Calculated properties

We ran DFT-LDA on C6H4Br2O2Se (Pc) (at 1.5 gigapascals) and found that its computed Eg^dir is 2.831 eV.

We ran r²SCANh on GaCuP2Se6 (P-31c) and found that its computed Eg^dir is 1.086 eV.

We ran r2SCAN meta-GGA on AlScCu2Se4 (I-42m) and found that its computed Eg^dir is 1.492 eV.

We ran HSE06 hybrid DFT on Hg3Cd4S6Se (R3m) and found that its computed Eg^dir is 0.958 eV.

When Zn2CdSnO4 (Imm2) is calculated with HSE06 hybrid DFT, the computed Eg^dir is 2.032 eV and the direction-averaged hole mass mh (harmonic mean) is 0.397 m0.

We ran B1WC on PbGa2BaO6 (R-3) and found that its computed Eg^dir is 3.922 eV.

When scheelite-type VYO4 ([001] axis strained uniaxially by -1.5%) is calculated with WC, the computed Eg^dir is 2.862 eV. In experiments on unstrained VYO4 (zircon, I41/amd), the band gap is 3.8 eV (single crystal, optical absorption and reflectance).

We ran r2SCAN meta-GGA on SnAu2SrSe4 (I222) (at 4 gigapascals) and found that its computed Eg^dir is 0.647 eV.

When K4CdCl6 (R-3c) (-1.5% biaxial strain in the (0001) plane) is calculated with evGW0@r²SCAN, the computed Eg^dir is 7.319 eV.

When InS (Pnnm) (+1.5% uniaxial strain along [100]) is calculated with GLLB-SC, the computed Eg^dir is 3.032 eV. As measured, unstrained InS (orthorhombic, Pnnm) has a smallest direct gap of 2.58 eV (single crystal, 10 K, optical absorption).

We ran HSE06+D3 on Sc5BiSe6Te3 (P3m1) and found that its computed Eg^dir is 1.921 eV.

When CsBiSe2 (R-3m) (keeping the SmCsSe2 lattice) is calculated with HSE06 hybrid DFT, the computed Eg^dir is 2.023 eV.

When Co2LiIO6 (R3) (+1.5% biaxial strain in (10-10), no Poisson relaxation) is calculated with HSE06 hybrid DFT, the computed Eg^dir is 2.269 eV and the average in-plane stress (tensile positive) is 4.728 GPa.

When Ga2S3 (R-3m) is calculated with M08-SO, the computed Eg^dir is 3.769 eV. Experimentally, Ga2S3 (Cc) has a band gap of 3.2 eV.

When Al4InPSb4 (I-4) (at 1.5 gigapascals) is calculated with DFT (PBEsol), the computed Eg^dir is 1.430 eV.

We ran DFT (PBEsol) on SnTi2PbO6 (Fm-3m) (at 8 gigapascals) and found that its computed Eg^dir is 1.161 eV.

We ran DD-PBE0 on C4Cl3CoO4Si (R3) ([11-20] axis strained uniaxially by +1.5%) and found that its computed Eg^dir is 7.464 eV.

We ran HSE06+D3(BJ) on SnAl2MgO6 (P-3m1) and found that its computed Eg^dir is 1.512 eV and its median optical transition energy is 12.09 eV.

We ran rVV10 on C6H6N2O4S (Cc) (at 1.5 gigapascals) and found that its computed Eg^dir is 2.369 eV.

When In5P3Sb2 (Imm2) (+4.5% isotropic strain within the (001) plane) is calculated with HSE06 hybrid DFT, the computed Eg^dir is 0.312 eV.

We ran HSE06 hybrid DFT on YTiTaO6 (P42nm) and found that its computed Eg^dir is 3.819 eV.

We ran HSE06 hybrid DFT on SnTiS4 (P-4m2) and found that its computed Eg^dir is 1.213 eV.

When C7H5I2NO2 (P-1) is calculated with vdW-DF3-opt1, the computed Eg^dir is 2.578 eV.

We ran r2SCAN meta-GGA on SrHOI (C2/m) (on the lattice of SrHOBr) and found that its computed Eg^dir is 5.053 eV.

We ran r²SCAN50 on InSb3S2Te4 (Pm) (-1% biaxial strain in the (001) plane) (remark: doubtful: the step to a band edge, which was taken from another method's bands, may not hold here) and found that its computed Eg^dir is 2.302 eV.

When SeOF2 (P21/m) is calculated with HSE06+D3, the computed Eg^dir is 5.761 eV, the VRH shear modulus G is 4.78 GPa, the polycrystalline Young's modulus (Hill) is 12.39 GPa and the polycrystalline Poisson's ratio ν (Hill average) is 0.296.

When Ga4TeSe3 (Cm) (+2.4% strain along the [010] axis, no transverse cell relaxation) is calculated with PBEsol0, the computed Eg^dir is 1.891 eV.

We ran HSE06 hybrid DFT on Hg2Cs2Br2I3Cl (Pm) ([001] axis strained uniaxially by -1.6%) (remark: doubtful: it relaxed to a cell whose proportions differ from the given one's by over 8%) and found that its computed Eg^dir is 3.432 eV, its direction-averaged hole mass mh (harmonic mean) is 1.864 m0, its energy relative to the unstrained structure is 0.173 meV/atom and its axial stress under uniaxial loading (tensile positive) is -0.052 GPa.

When Zn5CdSe4Te2 (P31m) (-0.8% isotropic strain within the (0001) plane) is calculated with HSE06 hybrid DFT, the computed Eg^dir is 1.901 eV, the energy relative to the unstrained structure is 1.345 meV/atom and the average in-plane stress (tensile positive) is -0.915 GPa.

When ZnGaInO4 (R3m) (+1.5% biaxial strain in (10-10), no Poisson relaxation) is calculated with PBEsol+D3, the computed Eg^dir is 1.152 eV. As measured, unstrained ZnGaInO4 (R-3m) has a band gap of 3.5 eV (single crystal).

When ZnHg2Cd3Te6 (Cm) (+1.5% isotropic strain within the (001) plane) is calculated with DFT (PBEsol) (remark: doubtful: the gap is so narrow that the bands may be crossed or inverted), the computed Eg^dir is 0.074 eV.

When reidite (ZrSiO4) (I41/a) (+0.75% isotropic strain within the (110) plane) is calculated with CAM-B3LYP, the computed Eg^dir is 9.475 eV.